Computed values

Zr2TiAu in P4/mmm, +1.6% biaxial strain in the (100) plane
functional: r2SCAN-L
V/N: 20.5 Å³/atom

LuO$_3$ in Cmcm
functional: r2SCAN
maximum first-shell bond length around lutetium: 2.203 Å

CdPb$_2$SnTe$_4$ in P2/m
functional: PET-MAD-S 1.6 (machine-learned potential)
Hill shear modulus: 19.91 GPa
VRH-averaged elastic modulus E: 51.35 GPa
ν$_{VRH}$: 0.289
polycrystalline longitudinal sound velocity: 3.023 km s⁻¹
polycrystalline shear wave velocity: 1.646 km s⁻¹
Debye temperature derived from elastic moduli: 171.0 K

ZrTe$_4$ in P4/mcc, at the lattice parameters of TiTe$_4$
functional: HSE06
N(E) within ~0.2 eV of E$_F$: 0.179 states/eV per atom

Mg$_2$Hf$_2$AsP$_3$ in Pm, pressure: 1.5 GPa
functional: PBEsol
V/N: 18.4 Å³/atom

GePb$_3$ in I$\bar{4}$2d
functional: LDA
bulk elastic modulus: 40 GPa

YAu2As2 in P-3m1
functional: PET-OMat-S (machine-learned potential)
V/N: 22.0 Å³/atom

ZrRuNiSi$_2$ in I$\bar{4}$m2
functional: r2SCAN-L
V/N: 14.6 Å³/atom

Hg$_2$GeSiAs$_4$ in I$\bar{4}$
functional: PBEsol
Hill shear modulus: 30.48 GPa
VRH-averaged elastic modulus E: 78.89 GPa
C$_{11}$: 93.32 GPa
C$_{12}$: 49.73 GPa
C$_{13}$: 51.17 GPa
C$_{33}$: 84.92 GPa

NaGaSe$_2$ in I$\bar{4}$2d
functional: MS2
remark: doubtful: it includes the strain energy of another functional's geometry
ΔE$_f$: -0.91 eV atom⁻¹

wurtzite ZnO in P63mc, +1% uniaxial strain along [1-100], other dimensions held
functional: r2SCAN
remark: without LO-TO splitting
highest Γ-point phonon frequency: 536 1/cm
experiment: ZnO (P63mc): highest zone-centre phonon 552 cm⁻¹ (the silent B1 mode, at 10 K, by inelastic neutron scattering, on a single crystal)

2H-silicon carbide in P6$_3$mc, +2.4% equibiaxial strain in (11$\bar{2}$0)
functional: LDA
one-third of the trace of the high-frequency dielectric tensor: 7.201
polarization-averaged long-wavelength refractive index: 2.683
experiment: unstrained SiC (2H, P63mc): refractive index 2.6686 (at 500 nm); unstrained SiC (P63mc): electronic permittivity 6.51 (in the basal plane, long-wavelength limit of Cauchy fit to measured indices)

GaAl$_3$As$_3$Sb in P3m1
functional: r2SCAN
calculated direct gap E$_g$,dir: 0.529 eV

YAgSe$_2$ in P2/m
functional: HSE06
calculated energy band gap: 2.44 eV

Sc2Al in I4/mmm
functional: PBEsol
V/N: 20.6 Å³/atom

SnGe$_2$SiO$_8$ in Immm
functional: TM
ΔE$_f$: -2.00 eV atom⁻¹

wurtzite BP in P63mc
functional: HSE06
V/N: 11.6 Å³/atom
experiment: BP (F-43m): volume 11.77 Å³/atom (diffraction)

Ba$_2$Nb$_2$O$_7$ in C2/m, pressure: 8 GPa
functional: r2SCANh
calculated direct gap E$_g$,dir: 4.515 eV

CaInSnH in P3m1
functional: r2SCAN
ΔE$_f$: -0.36 eV atom⁻¹

BaLaZn$_2$Ga$_2$ in P$\bar{3}$m1
functional: PBEsol
remark: without LO-TO splitting
highest Γ-point phonon frequency: 182 1/cm

ZrNb2Al2 in P4/mbm
functional: HSE06
ΔE$_f$: -0.40 eV atom⁻¹

TiCo$_2$Ge in Fm$\bar{3}$m, +1% equibiaxial strain in (110)
functional: vdW-DF-cx
N(E) within ~0.2 eV of E$_F$: 0.674 states/eV per atom
Fermi velocity averaged over the Fermi surface: 1.986 10⁵ m/s
spin polarization P close to the Fermi level: -10.64 %
largest atomic spin magnetic moment: 0.866 μ_B

cristobalite-type boron phosphate in I$\bar{4}$, pressure: 8 GPa
functional: PBEsol
calculated energy band gap: 7.66 eV

Si$_4$GeSn$_3$ in P2, uniaxial strain ∥ [001]: +2.4%
functional: r2SCAN
maximum first-shell bond length around tin: 2.737 Å
mean lateral strain ε$_{lat}$: -0.655 %